{"formula": "InAlO₃", "sg": "R3m", "case": "+1.5% strain along the [112̄0] axis, no transverse cell relaxation", "xc": "DD-PBE0", "calculated VBM–CBM gap [eV]": 4.45}
{"formula": "In7P5Sb2", "sg": "R3m", "xc": "GFN1-xTB (tight binding)", "volume per atom [Å³/atom]": 28.5}
{"formula": "Na₂AlGaS₄", "sg": "I4̄2m", "xc": "vdW-DF-C09", "calculated lowest direct band-gap energy E_dir [eV]": 3.026}
{"formula": "Cs₂NaInBr₃Cl₃", "sg": "Fmm2", "xc": "r2SCAN+D3(BJ)", "electron band mass [m0]": 0.40}
{"formula": "beryllium selenide (BeSe)", "sg": "P4/nmm", "case": "+0.5% uniaxial deformation along [100]", "xc": "GFN1-xTB (tight binding)", "energy relative to the unstrained structure [meV atom⁻¹]": 0.141, "uniaxial normal stress (compression negative) [GPa]": 0.524}
{"formula": "PtSnTe₃S", "sg": "P3m1", "case": "+1% strain along the [112̄0] axis, no transverse cell relaxation", "xc": "r2SCAN+D3(BJ)", "lowest q = 0 optical phonon frequency ν_opt (minus sign if imaginary) [cm⁻¹]": 26.81}
{"formula": "Rb₂K₂Au₄SeS₃", "sg": "Imm2", "xc": "DFT-LDA", "remark": "doubtful: it includes the strain energy of another functional's geometry", "E_f [eV/atom]": -0.73}
{"formula": "NiZnSi", "sg": "Imma", "case": "in the NiZnGa lattice", "xc": "r²SCAN", "magnetic moment per atom [Bohr magnetons per atom]": 0.00}
{"formula": "LaFe₂Si₂", "sg": "I4/mmm", "xc": "BLYP", "volume per atom [Å³/atom]": 17.3}
{"formula": "Ra4Sr2Se3S3", "sg": "C2", "xc": "optB88-vdW", "remark": "doubtful: it includes the strain energy of another functional's geometry", "enthalpy of mixing ΔH_mix from the Immm end members Ra₂SrS₃ and Ra₂SrSe₃ [meV atom⁻¹]": 6.597}
{"formula": "Y₃RuAu₂", "sg": "P4/mmm", "xc": "r2SCAN+rVV10", "E_f [eV/atom]": -0.76}
{"formula": "SrSnS₂", "sg": "Cm", "xc": "DFT-LDA", "volume per atom [Å³/atom]": 24.9}
{"formula": "ε-molybdic oxide", "case": "ε_biax = +4.5% in the (001) plane", "xc": "r2SCAN+rVV10", "unit cell dimension a [Å]": 4.081, "cell length b [Å]": 3.842, "c lattice constant [Å]": 6.724, "density [g/cm3]": 4.694, "average nearest-neighbor distance [Å]": 1.767, "shortest O nearest-neighbour distance [Å]": 1.673, "lab value": "MoO3 (P21/m): a = 3.954, b = 3.687, c = 7.095 Å (on the paper's own axes); unstrained MoO3 (molybdite, Pnma): density 4.72 g/cm³ (calculated from X-ray cell)"}
{"formula": "BaCa₂SiO₅", "sg": "P4̄2m", "xc": "GGA-PBEsol", "volume per atom [Å³/atom]": 14.9}
{"formula": "Ni₄Zn₃Al", "sg": "I4/mmm", "case": "under 2.5 GPa pressure", "xc": "HSE03", "lowest q = 0 optical phonon frequency ν_opt (minus sign if imaginary) [cm⁻¹]": 161.2}
{"formula": "Na3YO3", "sg": "Pm-3m", "xc": "GGA-PBEsol", "harmonic mean of the directional hole effective masses [m0]": 0.699, "Hill-averaged shear modulus GH [GPa]": 57.74, "polycrystalline Young's modulus (Hill) [GPa]": 142.7, "elastic constant C11 [GPa]": 188.1, "elastic constant C12 [GPa]": 41.05}
{"formula": "HgZnSe2", "sg": "Pmc21", "xc": "HSE", "calculated lowest direct band-gap energy E_dir [eV]": 0.914}
{"formula": "ZrIrCuAl", "sg": "F4̄3m", "xc": "DFT-LDA", "mean density of states in a window of roughly ±0.2 eV centred on EF [states/eV per atom]": 0.707, "Fermi-surface average of vF [10⁵ m/s]": 3.412}
{"formula": "BaIr₂Pd", "sg": "R3m", "xc": "HISS", "volume per atom [Å³/atom]": 22.8}
{"formula": "Ba2CaZn3O3S3", "sg": "R3", "xc": "WC", "remark": "doubtful: it includes the strain energy of another functional's geometry", "enthalpy of mixing ΔH_mix from the P3m1 end members BaZnOS and CaZnOS [meV atom⁻¹]": -4.501}
{"formula": "ScGaAl₂N₄", "sg": "Cm", "case": "-2% uniaxial deformation along [001]", "xc": "GGA-PBEsol", "unit cell dimension a [Å]": 11.76, "cell length b [Å]": 3.238, "c lattice constant [Å]": 5.471, "density [g/cm3]": 4.049, "average nearest-neighbor distance [Å]": 1.918, "shortest Al nearest-neighbour distance [Å]": 1.877}
{"formula": "rock-salt cadmium(II) selenide", "case": "ε_biax = +2.4% in the (110) plane", "xc": "vdW-DF-cx", "lowest q = 0 optical phonon frequency ν_opt (minus sign if imaginary) [cm⁻¹]": 65.29}
{"formula": "Ta₄ZrNbC₂N₄", "sg": "Cm", "xc": "GGA-PBEsol", "volume per atom [Å³/atom]": 11.8}
{"formula": "TaVN2", "sg": "Pmm2", "xc": "HSE", "compression modulus [GPa]": 359}
{"formula": "CaZnCdGaAl", "sg": "C2", "xc": "BEEF-vdW", "mean density of states in a window of roughly ±0.4 eV centred on EF [states/eV per atom]": 0.339, "enthalpy of mixing ΔH_mix from the Imm2 end members CaZn₂GaAl and CaCd₂GaAl [meV atom⁻¹]": 15.47}
{"formula": "Ba₂HfTaO₆", "sg": "Fm3̄m", "xc": "mBEEF", "mean density of states in a window of roughly ±0.2 eV centred on EF [states/eV per atom]": 0.206}
{"formula": "Mg4SnS3Se2", "sg": "Imm2", "xc": "PET-OMAD-S (machine-learned potential)", "volume per atom [Å³/atom]": 19.9}
{"formula": "delafossite silver aluminium oxide", "sg": "R3̄m", "xc": "GW (G0W0 from HSE06)", "calculated VBM–CBM gap [eV]": 3.39, "lab value": "band gap 3.2 eV (3-layer polytype, powder, diffuse reflectance)"}
{"formula": "TiNb₂Co₆Ga₃", "sg": "Immm", "xc": "r2SCAN+rVV10", "mean density of states in a window of roughly ±0.4 eV centred on EF [states/eV per atom]": 0.361, "spin polarisation of the electronic states near the Fermi level [%]": 67.02, "largest local spin magnetic moment μ_spin [μ_B]": 1.059}
{"formula": "ScAl₄Sb₅", "sg": "I4̄", "xc": "DFT-LDA", "volume per atom [Å³/atom]": 29.9}
{"formula": "Pb₂Be₄S₃Se₃", "sg": "P3m1", "xc": "HISS+SOC", "mean density of states in a window of roughly ±0.4 eV centred on EF [states/eV per atom]": 0.144}
{"formula": "Rb₂SrOsO₆", "sg": "Fm3̄m", "xc": "r²SCAN", "lowest q = 0 optical phonon frequency ν_opt (minus sign if imaginary) [cm⁻¹]": 90.16, "direction-averaged optical dielectric constant": 3.912, "long-wavelength index of refraction (isotropic average)": 1.978, "extraordinary minus ordinary refractive index": 0.000}